First-principles data

Compound  Space group  System  Theory  Mean atomic volume [Å³ per atom]  measured
gallium boride (GaB2)  P6/mmm  -  r²SCAN  9  -
TiAu4  I4/m  -  LDA  16  -
Sr3Ta2TiO9  P-3m1  -  r2SCAN+D3(BJ)  13  -
tetragonal strontium zirconate  -  -  PBEsol  14  SrZrO3 (Pnma): volume 13.79 Å³/atom (diffraction)
Ag3AsBa2Sb2Sr  Amm2  -  PBEsol  27  -
MgZnSiAl2  I4mm  +2% uniaxial strain along [110]  r²SCAN  18  -
intermetallic Rh5Ag  Cmmm  -  PBEsol  14  -
intermetallic LaLi3Al2  P6/mmm  [11-20] axis strained uniaxially by +1%  r²SCAN  21  -